DFT results

With perturbation theory (r2SCAN), we obtain for tetragonal Al2GeS (I-42d) an electronic permittivity, as AMSET was given it of 8.9.
Calculations on CsAgO (I4/mmm) with DFT (r2SCAN) yield a formation energy of -0.9 eV per atom.
Calculations on orthorhombic Zr2ScN3 (Immm) with DFT (r2SCAN) yield a phonon-limited resistivity at 300 K along the best direction in r2SCAN, with any correction for spin-orbit coupling of 11.65 μΩ cm.
With BSE on r2SCAN, we obtain for orthorhombic zirconium oxide (Pca21) a linear dichroism of the O K edge of 1.19 Mb and a depth of the O K edge's first peak under the conduction band by the Bethe-Salpeter equation of 0.7 eV.
With the Wannier-Mott model (on r2SCAN's masses and permittivity), we obtain for orthorhombic Ga2MgGeN4 (Pmn21) (remark: by the Wannier-Mott model) a calculated binding energy of the exciton that the optical gap counts of 0.08 eV.
With hybrid DFT (HSE06), we obtain for X2-yttrium monosilicate (C2/c) a calculated least direct gap of 6.48 eV, a calculated band gap with spin-orbit coupling of 6.48 eV, a density of 4.41 g/cm³ and an energy above competing phases of -34 meV/atom. In the lab, it shows an optical gap of 6.69 eV (8 K) and a density of 4.44 g/cm³ (monoclinic C2/c, single crystal).
Calculations on orthorhombic SrLiSb (Pnma) with r2SCAN+rVV10 yield a density of 4.41 g/cm³, an energy above competing phases of -86 meV/atom and a cohesive energy of 3.26 eV/atom.
Calculations on AgAsO4 (C2/c) with r2SCAN+U yield a volume of 15 Å³ per atom.
Calculations on rhombohedral Sn3Te4 (R-3m) with DFT-PBEsol yield a density of 6.69 g/cm³, an energy above competing phases of 16 meV/atom and a states at Fermi level of 0.57 per eV per atom.
Calculations on the (11-20) surface of ScNi2In2 (P-3m1) (no spin) with r2SCAN+rVV10 yield a surface energy of 1.5 J/m².
With r2SCAN, of the electrons alone, at long wavelengths, we obtain for tetragonal thallium gallium ditelluride (I4/mcm) a birefringence of 0.153 and a refractive index of 3.331.
Calculations on rhombohedral Ga2Sr3O6 (R-3m) with hybrid DFT (HSE06) yield a calculated least direct gap of 4.46 eV.
Calculations on L12 NiFe3 (j: 1.15, double counting: fixed, bands: r2scan, kelvin: 600) with r2SCAN+DMFT at 600 K with J = 1.15 eV and a fixed double counting yield a resistivity's change with a tenth of the assumed scattering rate of 3 %, a paramagnet's power factor at 600 K by DMFT of 0.0 μW/(cm K²) and a paramagnet's electronic thermal conductivity at 600 K by DMFT of 13.8 W/(m K).
Calculations on monoclinic Al2Fe8Ge (C2/m) with DFT (r2SCAN) yield a net magnetic moment of 1.8 μB per atom.
Calculations on tetragonal ZrSc4N4 (I4/m) with DFT (r2SCAN) yield a share of the positive part of the expansion at 300 K that modes with a negative Grüneisen parameter cancel, by r2SCAN of 0.00 %, a mean linear thermal expansion at 300 K in the full quasi-harmonic approximation by r2SCAN of 7.4 10⁻⁶/K and a mismatch between 21 × 10⁻⁶/K and the mean linear thermal expansion at 300 K by r2SCAN of 13.8 10⁻⁶/K.
Calculations on trigonal cuprous telluride (P-3m1) with hybrid DFT (HSE06) yield a net magnetic moment of 0.0 μB per atom.
With r2SCAN+rVV10, without spin-orbit coupling, over all directions, we obtain for orthorhombic InScSe3 (Cmc21) a mean electron effective mass of 0.50 electron masses.
With DFT (r2SCAN), we obtain for cotunnite hafnium dioxide (Pnma) a bulk modulus of 251 GPa. Experiment gives it a bulk modulus of 340 GPa (PbCl2 type).
With Boltzmann equation in r2SCAN+rVV10, we obtain for trigonal Ti2MnS6 (P-3m1) (remark: without scattering by spins) a ratio of the best direction's lattice thermal conductivity to the worst's at 300 K by the Boltzmann equation in r2SCAN of 14.13, a lattice thermal conductivity in its worst direction at 300 K by the Boltzmann equation in r2SCAN of 1.47 W/(m K) and a mean lattice thermal conductivity in r2SCAN with dispersion forces at 300 K of 14.33 W/(m K).
Calculations on cubic Rh6Ho2B (Fm-3m) with DFT (r2SCAN) yield a density of 11.85 g/cm³, an energy above competing phases of -53 meV/atom and a states at Fermi level of 0.61 per eV per atom.
With r2SCAN+rVV10, we obtain for Mg2CdTe3 (Cc) (temperature: 300, grain: 20) a lattice thermal conductivity along c at 300 K by the Boltzmann equation in r2SCAN of 4.75 W/(m K).
With r2SCAN+DMFT at 600 K with a fixed double counting, paramagnetic, from the conductivity under 0.5 eV, we obtain for tetragonal Mn2ThSi2 (I4/mmm) a plasma energy of the conductivity under 0.5 eV by DMFT of 3.16 eV.
Calculations on TaON (C2/m) with DFT (r2SCAN) yield a volume of 13 Å³ per atom. As measured, it has a volume of 13.51 Å³/atom (diffraction).
With hybrid DFT (HSE06), we obtain for half-Heusler yttrium platinum antimonide a lattice thermal conductivity in its best direction at 300 K by the Boltzmann equation in HSE06 of 5.11 W/(m K) and a rise in the lattice thermal conductivity in HSE06 at 300 K with one isotope of each element of 0.41 %.